{"formula": "BaCdC2O6", "sg": "No. 166", "xc": "PBEsol+D3(BJ)", "remark": "without LO-TO splitting", "maximum zone-center phonon frequency (no LO-TO splitting) [1/cm]": 1429}
{"formula": "Zn2FeO6", "case": "ultrathin sheet", "xc": "vdW-DF-cx", "magnetization M [μB per atom]": 0.3}
{"formula": "Ba2SrZr2SnO9", "sg": "P3m1", "case": "at 12 GPa", "xc": "rigid-ion Morse (force field)", "V/N [Å³ per atom]": 14}
{"formula": "Ge7Si5", "sg": "P3m1", "case": "+3% biaxial strain in the (10-10) plane", "xc": "PET-OMAD-S (machine-learned potential)", "E_strained − E_unstrained [meV per atom]": 18.27, "⟨σ_∥⟩ (tension positive) [GPa]": 4.348}
{"formula": "Hf3NbO8", "sg": "Pm-3m", "case": "-3% biaxial strain in the (001) plane", "xc": "PBEsol", "E_strained − E_unstrained [meV per atom]": 38.42, "⟨σ_∥⟩ (tension positive) [GPa]": -20.21}
{"formula": "Cd3Zn2S3Se2", "sg": "Cm", "xc": "PET-MAD-S 1.6 (machine-learned potential)", "G_H [GPa]": 21.20, "isotropic Young's modulus in the Voigt–Reuss–Hill (VRH) scheme [GPa]": 56.90, "Poisson's ratio (Voigt–Reuss–Hill average)": 0.342, "polycrystalline longitudinal sound velocity [km s⁻¹]": 4.210, "transverse sound velocity v_t of the polycrystalline aggregate [km s⁻¹]": 2.064, "θ_D from elastic constants [K]": 239.0}
{"formula": "ordered Zr0.5Ti0.5Si", "sg": "No. 31", "xc": "PBE", "largest Si–ligand distance in the first coordination shell [Å]": 2.950}
{"formula": "ordered Mg0.375Zn0.625Se", "sg": "No. 6", "xc": "r2SCAN", "calculated density [g/cm3]": 4.454, "⟨d_NN⟩ [Å]": 2.476, "unit-cell parameter a [Å]": 9.722, "b-axis lattice constant [Å]": 4.074, "c lattice constant [Å]": 9.727, "angle β between the conventional lattice vectors a and c [degrees]": 93.25}
{"formula": "zincblende GaN", "case": "at 3 GPa", "xc": "PBEsol", "V/N [Å³ per atom]": 12, "expt.": "GaN (P63mc) at ambient pressure: volume = 11.52 Å³/atom (diffraction)"}
{"formula": "Li2CoMn3O8", "sg": "R3m", "case": "-0.5% biaxial strain in the (0001) plane", "xc": "BLYP+U", "largest local magnetic moment (spin contribution) [Bohr magnetons]": 2.960}
{"formula": "Li2BiNbS6", "sg": "No. 146", "xc": "SevenNet-l3i5 (machine-learned potential)", "softest optical mode frequency at q = 0 (negative if unstable) [1/cm]": 54.87}
{"formula": "CeZr", "sg": "R-3m", "xc": "revTPSS", "calculated band gap E_g [eV]": 0.0}
{"formula": "ordered Hf0.75Ti0.25O2", "sg": "No. 21", "case": "+2% biaxial strain parallel to (001)", "xc": "PBE", "largest Ti–ligand distance in the first coordination shell [Å]": 2.072, "(001) out-of-plane strain [%]": -2.361}
{"formula": "NiCu2Al", "sg": "No. 216", "case": "at 3 GPa", "xc": "rVV10", "V/N [Å³ per atom]": 12}
{"formula": "Ti2CO2", "sg": "No. 119", "xc": "PBE+D3(BJ)", "remark": "doubtful", "average ε_∞": 8.489, "orientationally averaged refractive index in the long-wavelength limit": 2.913}
{"formula": "SiC", "sg": "No. 12", "xc": "r2SCAN", "mean distance d_avg of the 4 nearest atoms from the C site [Å]": 1.801}
{"formula": "ordered ZnSe0.5Te0.5", "sg": "No. 156", "xc": "PET-MAD-S 1.6 (machine-learned potential)", "bulk modulus [GPa]": 53}
{"formula": "KMgYN2", "sg": "P-4m2", "case": "at 2 GPa", "xc": "LDA", "electron effective mass [m0]": 0.33}
{"formula": "WMo2ReS8", "sg": "No. 8", "case": "ε_[010] = -3%, uniaxial", "xc": "r2SCAN+D3(BJ)", "unit-cell parameter a [Å]": 25.42, "b-axis lattice constant [Å]": 3.069, "c lattice constant [Å]": 5.540, "calculated density [g/cm3]": 6.444, "⟨d_NN⟩ [Å]": 2.383, "minimum distance from Re to its nearest neighbors [Å]": 2.370}
{"formula": "InFeO3", "sg": "No. 221", "xc": "r2SCAN", "magnetization M [μB per atom]": 0.7}
{"formula": "Sr2ZrRuO6", "sg": "No. 123", "xc": "WC", "remark": "not the ground state", "calculated band gap E_g [eV]": 0.0}
{"formula": "NbWAl6", "sg": "No. 65", "xc": "MACE-MPA-0 (machine-learned potential)", "G_H [GPa]": 100.3, "isotropic Young's modulus in the Voigt–Reuss–Hill (VRH) scheme [GPa]": 248.5, "Poisson's ratio (Voigt–Reuss–Hill average)": 0.239, "polycrystalline longitudinal sound velocity [km s⁻¹]": 6.907, "transverse sound velocity v_t of the polycrystalline aggregate [km s⁻¹]": 4.046, "θ_D from elastic constants [K]": 543.2}
{"formula": "LuCuNBr", "sg": "No. 156", "xc": "GW (G0W0 from PBE)", "remark": "doubtful", "calculated direct band gap [eV]": 2.377}
{"formula": "K5SnAs3", "sg": "No. 14", "xc": "LDA", "calculated direct band gap [eV]": 0.563}